Simulation summary

Cs5GdO4 [Pbca, orthorhombic]
functional: r2SCAN meta-GGA
remark: the magnetic order is undecided
net moment: 0.70 μB/atom

ordered CuAlSe0.5S1.5 [Pm, monoclinic]
functional: r2SCAN+rVV10
density: 3.91 g/cm³
energy above competing phases: 24 meV/atom
cohesive energy: 4.35 eV/atom

AcPaO4 [Cmc2_1, orthorhombic]
functional: r2SCAN+rVV10
volume: 16.8 Å³/atom

Y2O2ICl [P4mm]
functional: r2SCAN+rVV10
density: 5.02 g/cm³
energy above competing phases: 24 meV/atom
cohesive energy: 6.11 eV/atom

BaRh [Cmcm]
functional: DFT (PBE)
volume: 31.1 Å³/atom

Li2ThBi2 [P-3m1, trigonal]
functional: r2SCAN+rVV10
density: 7.82 g/cm³
energy above competing phases: 6 meV/atom
cohesive energy: 3.64 eV/atom

NdSF [P4/nmm, tetragonal]
functional: r2SCAN meta-GGA
remark: 4f levels left out
calculated least direct gap: 1.66 eV
observed: smallest direct gap = 2.68 eV (optical)

TaAsS2(0001) surface [R-3m, rhombohedral]
functional: r2SCAN meta-GGA
work function: 5.97 eV

Se in Al39Ga9N48 at +1% strain
functional: our DFT code (r2SCAN, Freysoldt)
(+/−) depth: -0.370 eV
correlation energy U: 0.844 eV
optical ionisation energy: 0.346 eV

rock-salt lanthanum monotelluride(100) surface
functional: DFT (PBE)
work function: 2.88 eV

SnSe, doped with 10^19.05 cm⁻³ Na, grown at 500 °C with anion share 1
functional: VASP (PBEsol with hybrid band edges)
remark: in holes, at the solubility limit
log10 of the doping limit per cm³: 20.05

Al3BPN3 [P3m1, trigonal]
functional: r2SCAN meta-GGA
density: 3.13 g/cm³
energy above competing phases: 104 meV/atom
cohesive energy: 5.58 eV/atom